Formula, Space group, System, Theory, Result, measured
monoclinic zirconia, P2_1/c, -, r2SCAN meta-GGA, volume 11.8 Å³/atom, "volume = 11.73 Å³/atom (298 K, diffraction)"
InBN2, P3m1, -, PET-OMat-S (machine-learned potential), formation energy 0.14 eV/atom, -
In4GaAl2Sb7, R3m, -, GGA-PBE, density 5.045 g/cm³; mean distance to the nearest neighbour 2.765 Å; lattice constant a 4.570 Å; lattice constant c 78.35 Å; mean distance from the Sb site to its 4 nearest neighbours 2.800 Å, -
CdSnP2 (cadmium tin phosphide), P3m1, pressurized to 3 GPa, GGA-PBE, lattice constant a 4.145 Å; lattice constant c 6.790 Å; density 4.816 g/cm³; mean distance to the nearest neighbour 2.499 Å; mean distance from the P site to its 4 nearest neighbours 2.546 Å, "CdSnP2 (chalcopyrite, I-42d) at ambient pressure: density = 4.86 g/cm³ (from lattice constants)"
TiSSe, P3m1, -, PBE+D3(BJ), bulk modulus 42 GPa, -
D023 hafnium trialuminide, -, "biaxial ε∥ = +2%, (110) plane", GGA-PBE, volume 17.8 Å³/atom, -
cubic PbHfO3, Pm-3m, -, B3LYP, calculated band gap 4.01 eV, "PbHfO3 (perovskite, Pbam): band gap = 3.4 eV (optical measurement)"
In2GaYN4, Pm, "+2% strain along [001], no Poisson relaxation", HSE06@PBE, calculated band gap 1.51 eV, -
IrPdNi2Si4, Pm, -, SevenNet-l3i5 (machine-learned potential), formation energy -0.56 eV/atom, -
matlockite-type bismuth oxybromide, -, -0.75% [100] uniaxial strain, rev-vdW-DF2, "energy relative to the unstrained cell 0.326 meV/atom; uniaxial stress, positive in tension -0.618 GPa", -
Sr2CuWO6 (strontium copper tungstate), Fm-3m, -, MS2, density of states within about 0.2 eV of the Fermi level 0.204 states/eV per atom; spin polarisation near the Fermi level -100 %; largest spin moment on one atom 0.701 μB, "Sr2CuWO6 (I4/m): ordered moment = 0.57 μB (for Cu, 3 K, high-flux neutron powder diffraction)"
Mn3Fe3Ga2, Amm2, +3% biaxial strain in the (010) plane, SevenNet-0 (machine-learned potential), volume 12.6 Å³/atom, -
TaSiCSn, Pmm2, -, GGA-PBE, volume 17.1 Å³/atom, -
Hf9Re3FeSb, P63/mmc, -, GGA-PBE, formation energy -0.27 eV/atom, -
Te (tellurium), Pm-3m, -, LDA+SOC, density of states within about 0.2 eV of the Fermi level 0.566 states/eV per atom, -
ZnSn3O4, P4mm, -, DFT-LDA, volume 16.1 Å³/atom, -